Q: What does rMS-RPBEl give for Ti2WCu (P4/mmm)?
A: The atomic volume is 15 Å3/atom.

Task: estimate the AM05 result for Ag2AlGaS4 (I-4).
Answer: atomic volume 21 Å3/atom

Task: estimate the DFT (PBEsol) result for Sn3Ge2Si3 (P3m1).
Answer: atomic volume 26 Å3/atom

Task: estimate the r2SCAN meta-GGA result for PdP2O6 (Pmna) (-1.5% uniaxial strain along [100]).
Answer: atomic volume 14 Å3/atom
Experiment gives unstrained PdP2O6 (Pmna) a volume of 13.41 Å³/atom (diffraction).

Q: What does r2SCAN meta-GGA give for KAlSbH (R3m) (+2% biaxial strain in the (0001) plane)?
A: The atomic volume is 27 Å3/atom.

Task: estimate the HSE06+D3(BJ) result for VMoNbS6 (Cm) (-2% biaxial strain in the (001) plane).
Answer: atomic volume 16 Å3/atom

Q: What does EAM (force field) give for Ta2FeCoNi4 (Cmmm)?
A: The atomic volume is 12 Å3/atom.

Q: What does TPSS give for Sr2AsBr (R-3m) (+1.2% biaxial strain in the (0001) plane)?
A: The atomic volume is 34 Å3/atom.

Q: What does DFT (PBEsol) give for MgPb2SnSeS3 (Pm)?
A: The atomic volume is 24 Å3/atom.

Q: What does optB86b-vdW give for In2CuO4 (I4/mmm)?
A: The atomic volume is 12 Å3/atom.

Task: estimate the DFT (PBEsol) result for SrMn2Bi2 (I4/mmm) (at 0.5 GPa).
Answer: atomic volume 26 Å3/atom

Q: What does DFT (PBEsol) give for CaLaNi2Si4 (Amm2) (+1% biaxial strain in the (100) plane)?
A: The atomic volume is 17 Å3/atom.